Simulation summary

According to r2SCAN meta-GGA, Ge2Si3C3 (Pm, no. 6) has a lowest optical-branch frequency at the BZ center (negative for an imaginary mode) of 122.8 1/cm.
At the SevenNet-0 (machine-learned potential) level, the W-Ru-Pt compound WRu2Pt (P4/mmm, no. 123) shows a formation energy from the elements of -0.23 eV per atom.
According to HSE06 hybrid DFT, scandium copper silicide (ScCuSi) (P-62m, no. 189) (in the ScRuSi lattice) has an electronic DOS in a window of about ±0.2 eV centered on the Fermi energy of 0.358 states/eV per atom.
According to BEEF-vdW, Ca2SeH2 (P-3m1) has a Debye temperature from elastic constants of 396.9 K.
At the DFT (PBEsol) level, hafnium titanium carbide (HfTi5C6) (P-3m1, no. 164) (remark: without LO-TO splitting) shows a highest phonon wavenumber at q = 0 (without LO–TO splitting) of 723 1/cm.
According to r2SCAN meta-GGA, gallium aluminum selenide (GaAlSe2) (Pnma, no. 62) has a mass density of 4.290 g/cm^3, a mean distance to the closest neighbouring atom of 2.496 Å, a unit cell dimension a of 6.364 Å, a b lattice parameter of 3.875 Å, a unit cell dimension c of 15.99 Å and an average first-shell bond length around the Se site of 2.532 Å.
At the HSE06 hybrid DFT level, molybdenum tantalum nitride (MoTaN) (P4/nmm, no. 129) shows a V/N of 12.5 Å^3/atom. Experiment gives MoTaN (P4/nmm) a volume of 12.34 Å³/atom (diffraction).
According to DFT (PBEsol), Pt5Rh (P4/mmm) has a formation energy from the elements of -0.01 eV per atom.
At the r2SCAN meta-GGA level, lead titanium oxide (PbTi2O5) (Pmmn, no. 59) (P = 1.5 GPa) shows a lowest optical-branch frequency at the BZ center (negative for an imaginary mode) of 40.57 1/cm, an average electronic part of the relative permittivity of 5.101 and a static refractive index n(0) averaged over directions of 2.259.
At the r2SCAN meta-GGA level, Ba2SrH3O3Br3 (R3, no. 146) (under uniaxial strain of +2% in the [11-20] direction) shows a lowest optical-branch frequency at the BZ center (negative for an imaginary mode) of 43.18 1/cm, an average electronic part of the relative permittivity of 3.024 and a static refractive index n(0) averaged over directions of 1.739.
At the DFT-LDA level, tin silicide (Sn3Si2) (Imm2, no. 44) shows a V/N of 28.0 Å^3/atom.
At the PET-OMAD-S (machine-learned potential) level, Al5NP4 (I-4, no. 82) shows an incompressibility of 98 GPa.
According to DFT (PBEsol), GaAl5N3P3 (P3m1, no. 156) has a calculated electronic band gap of 0.00 eV.
At the MACE-MPA-0 (machine-learned potential) level, Mn2CdHgS3Se (Pm, no. 6) (remark: not the ground state) shows a V/N of 25.2 Å^3/atom.
At the DFT (PBEsol) level, AgHg2BSe2S2 (Pmn21) shows a formation energy from the elements of -0.20 eV per atom.
According to HSE12, silver lanthanum arsenide (Ag2LaAs2) (P-3m1, no. 164) has an electronic DOS in a window of about ±0.2 eV centered on the Fermi energy of 0.450 states/eV per atom.